First-principles data

ordered Mg0.25Cd0.25Zn0.5S (space group Cm), +2.4% biaxial strain parallel to (001), zero out-of-plane strain | r²SCAN | static dielectric constant: 8.8
Ti2SSe3 (space group Pm), +3% uniaxial strain along [100], other dimensions held | r2SCAN+D3(BJ) (remark: without LO-TO splitting) | highest zone-center phonon frequency: 353 cm-1
Ni4PtZr (space group F-43m), pressurized to 7.5 GPa | HSE06 | theoretical band gap: 0.00 eV
As2In4NSb (space group Pm) | r2SCAN+D3(BJ)-ATM | density of states within about 0.4 eV of the Fermi level: 0.096 states/eV per atom | energy of mixing from In4NAs3 and In4NSb3 in the Pmm2 structure: 20.82 meV/atom
BaTe (space group P63/mmc) | PBEsol | bulk modulus: 31 GPa; vs measured: BaTe (Fm-3m): bulk modulus 29.4 GPa
Mg2O4Pb (space group Fd-3m) | PBEsol (remark: doubtful: two programs disagree under PBEsol) | hole mass (harmonic mean over directions): 0.407 m_e
MgSr5 (space group P-62m) | r²SCAN | volume: 49.3 Å³/atom
O8Pt3Sn (space group C2/m) | r²SCAN | hole mass (harmonic mean over directions): 1.878 m_e | shear modulus (Hill average): 94.86 GPa | Young's modulus (Hill average): 248.3 GPa | highest zone-centre vibration of the computed cell: 776.4 cm⁻¹ | energy of mixing from PtO2 and SnO2 in the Pnnm structure: 20.83 meV/atom | Poisson's ratio (Hill average): 0.309